{"formula": "MgNi8Zn11Ge4", "sg": "P1", "xc": "r²SCAN+rVV10", "average volume per atom [Å^3/atom]": 13.0}
{"formula": "CsRbHf4Zr4N10", "sg": "Pm", "xc": "r²SCAN", "modulus of elasticity in shear [GPa]": 97, "Young's modulus [GPa]": 244}
{"formula": "MgTa2O6", "sg": "P42/mnm", "measured": "band gap = 4.28 eV (absorption edge in optical transmission)", "xc": "HSE", "calculated band gap Eg [eV]": 4.44}
{"formula": "ordered Fe2Ga0.5Al2.5", "sg": "Pmmm", "case": "(001) surface plane", "xc": "r²SCAN", "work function Φ [eV]": 4.30}
{"formula": "Sr2IrTaO6", "sg": "P21/c", "case": "(001) surface", "xc": "r²SCAN", "remark": "may be polar", "surface energy σ [J/m2]": 1.47}
{"formula": "RuTeSe", "sg": "Pbca", "xc": "r²SCAN", "electronic contribution to the dielectric constant from r2SCAN": 17.31}
{"formula": "K2Ir8BeAl5Ge2", "sg": "I4/mmm", "xc": "r²SCAN+rVV10", "modulus of elasticity in shear [GPa]": 43, "Young's modulus [GPa]": 102}
{"formula": "Pd3Cl8", "sg": "R-3m", "xc": "r²SCAN", "net magnetization [μ_B/atom]": 0.00}
{"formula": "TbPtGa", "sg": "Pnma", "case": "(101) surface plane", "xc": "r²SCAN", "remark": "on (101), nearest to Pt and Tb", "energy of dissociatively adsorbed CH4 with adjacent fragments, using the r²SCAN functional [eV]": 0.19}
{"formula": "CuInSi2P4", "sg": "I-4", "case": "(001) surface plane", "xc": "r²SCAN", "remark": "may be polar", "surface energy σ [J/m2]": 1.13}
{"formula": "YHf2N2", "sg": "R-3m", "xc": "r²SCAN", "crystallographic density Dx [g/cm³]": 10.41, "energy relative to competing phases [meV per atom]": 24, "cohesive energy (E_coh) [eV per atom]": 6.87, "density of states at the Fermi level [per eV per atom]": 0.37}
{"formula": "chalcopyrite zinc silicon nitride", "case": "silver interstitial defect (Ag_i)", "xc": "r²SCAN, against HSE06's band edges", "distance of the deepest charge transition level from the closer band edge [eV]": 0.97}
{"formula": "B-Nb2O5", "sg": "C2/c", "case": "(001) surface", "xc": "r²SCAN+rVV10", "surface energy σ [J/m2]": 1.08}
{"formula": "Nb2Re", "sg": "I4/mmm", "case": "(001) surface plane", "xc": "r²SCAN", "work function Φ [eV]": 4.01}
{"formula": "SiOS3", "sg": "P3_1", "case": "nitrogen replacing oxygen (N_O)", "xc": "the study of a defect (r²SCAN+rVV10, along one configuration coordinate)", "remark": "relaxed again to a volume 9% smaller than its try's", "full width at half maximum of the defect emission at room temperature [eV]": 0.46, "total Huang-Rhys (HR) factor of the defect centre": 12.8}
{"formula": "Th3InN", "sg": "Pm-3m", "case": "(111) surface plane", "xc": "r²SCAN", "surface energy σ [J/m2]": 1.21}